| crystal | symmetry | system | measured | functional | remark | result |
|---|---|---|---|---|---|---|
| gamma-Ge₃N₄ | Fd3̄m | under biaxial strain of -1.5% in the (001) plane | - | r2SCAN | - | computed bandgap energy 2.6 eV |
| Al₂SiGeO₇ | Cm | - | - | PBEsol | without LO-TO splitting | highest-frequency Γ mode without LO–TO splitting 1101 cm⁻¹ |
| GeSnO₄ | P2₁/c | +1.6% equibiaxial strain in (001), other strain components zero | - | PBE+D3(BJ) | - | computed E_g^dir 0.489 eV |
| rock-salt GaN | Fm3̄m | - | GaN (2H, P63mc): band gap = 3.39 eV (direct) | HSE06+D3(BJ) | - | computed bandgap energy 1.6 eV |
| w-BN | P63mc | +1% biaxial strain in the (10-10) plane | - | LDA | - | strain energy per atom 3.750 meV/atom; avg. in-plane stress (+ = tension) 10.23 GPa |
| Cu2Re2PAs | P4mm | on the lattice of Cu2Mn2PAs | - | LDA | - | net magnetic moment μ 0.0 μB per atom |
| ZrNb7 | P2/m | -1.5% biaxial strain in the (100) plane | - | PBEsol | - | DOS near E_F (about ±0.2 eV) 1.514 states/eV per atom; avg. in-plane stress (+ = tension) -2.061 GPa |
| Bi₃SbS₆ | - | nanosheet | - | PBEsol | doubtful | ionisation energy 6.1 eV |
| BaCaTi2O6 | Fm-3m | - | - | LDA | without LO-TO splitting | highest-frequency Γ mode without LO–TO splitting 828 cm⁻¹ |
| As₂Sr₂CaCu₂O₈ | I4/mmm | - | - | RPBE | - | computed bandgap energy 0.0 eV |
| half-Heusler HfNiSi | - | under biaxial strain of +3% in the (001) plane | - | PBE | - | mean atomic volume 17 Å³/atom |
| WTiSi₂ | Pmc2₁ | - | - | PBE | - | lattice parameter a 3.958 Å; b lattice parameter 4.847 Å; c-axis lattice parameter 6.058 Å; density 8.226 g cm⁻³; mean distance to the closest neighbouring atom 2.501 Å |
| LaYLu₂O₆ | Pm | ε_[100] = -2%, uniaxial | - | PET-OMAD-S (machine-learned potential) | - | mean atomic volume 14 Å³/atom |
| Li₂CuO₂ | C2/m | - | Li2CuO2 (Immm): formation enthalpy = -778.2 kJ/mol (powder, 298 K, oxide melt drop solution calorimetry) | SevenNet-0 (machine-learned potential) | - | E_form -1.3 eV/atom |
| ZrSi5C2Ge4 | Cm | - | - | PBE | - | mean atomic volume 19 Å³/atom |
| GeSiC₂ | P4̄m2 | - | - | LDA | - | E_form 0.1 eV/atom |